We ran PBE+D4 on Zn2MgO3 (space group P-3m1) (pressurized to 12 GPa) (remark: without LO-TO splitting) and found that its highest phonon wavenumber at q = 0 (without LO–TO splitting) is 599 cm-1.
When AlBNP (space group P-6m2) (+3% shear strain between [1-100] and [11-20]) is calculated with LDA, the strain energy Es is 5.306 meV atom⁻¹ and the stress in shear is 4.082 GPa.
We ran PBE on wurtzite GaN (space group P63mc) (+3.6% shear strain between [0001] and [11-20]) and found that its mean nearest-neighbour (NN) spacing is 1.961 Å, its minimum first-shell coordination distance d_min of N is 1.961 Å and its distance from nitrogen to the furthest atom in its first coordination sphere is 1.976 Å.
We ran GFN1-xTB (tight binding) on ordered Si0.5Sn0.5 (space group R-3m) and found that its atomic volume is 27 Å³/atom.
We ran r2SCAN on NbTaNa2O6 (space group R3) ((0001) biaxial strain, ε = +1%) and found that its lattice constant a is 5.536 Å, its lattice constant c is 13.59 Å, its volumetric mass density is 5.741 g/cc, its mean nearest-neighbour (NN) spacing is 2.019 Å, its minimum first-shell coordination distance d_min of Na is 2.422 Å and its distance from sodium to the furthest atom in its first coordination sphere is 2.591 Å.
When Hf2Li4SiGeO10 (space group P-4m2) is calculated with PBEsol, the electron band mass is 0.62 m0.
We ran LDA on theta-TaN (space group P-6m2) (-1.5% biaxial strain in the (0001) plane) and found that its density of electronic states g(E) within roughly 0.2 eV on either side of the Fermi level is 0.036 states/eV per atom, its strain energy Es is 13.10 meV atom⁻¹ and its avg. in-plane stress (+ = tension) is -13.76 GPa.
We ran PET-OMat-S (machine-learned potential) on Pd2RuMn (space group Pmmm) (remark: not the ground state; without LO-TO splitting) and found that its highest phonon wavenumber at q = 0 (without LO–TO splitting) is 206 cm-1.
When LiAgSe (space group P21) (+1% biaxial strain in the (001) plane) is calculated with PBEsol, the strain energy Es is 0.627 meV atom⁻¹ and the avg. in-plane stress (+ = tension) is 0.615 GPa.
When AlAg (space group P-6m2) ((0001) biaxial strain, ε = -1.6%) is calculated with LDA (remark: doubtful), the strain energy Es is 4.678 meV atom⁻¹.
We ran revPBE on Chevrel phase CaMo6S8 (-1.6% uniaxial strain parallel to [0001]) and found that its computed band gap Eg is 0.0 eV. Experimentally, unstrained CaMo6S8 (Chevrel phase, R-3) has a band gap of 0 eV (a metal, no gap).
We ran GFN1-xTB (tight binding) on AlGaInP3 (space group P3m1) and found that its K0 is 71 GPa.
We ran PBE+D3 on AlTlPAs (space group P3m1) (cell parameters taken from InAlPAs) and found that its K0 is 68 GPa.
When ZrOS (space group I-4m2) is calculated with PBE, the orientationally averaged effective hole mass (harmonic average) is 0.806 m0.
We ran SevenNet-l3i5 (machine-learned potential) on SiZrO4 (space group I-4m2) (-1.2% biaxial strain in the (001) plane) (remark: without LO-TO splitting) and found that its highest phonon wavenumber at q = 0 (without LO–TO splitting) is 779 cm-1. Experimentally, unstrained SiZrO4 (zircon, tetragonal, I41/amd) has a highest zone-centre phonon of 1008 cm⁻¹ (Raman spectroscopy).
We ran PBEsol on Sc2GeSiO7 (space group Cm) ((001) biaxial strain, ε = -1.6%) and found that its computed band gap Eg is 4.6 eV.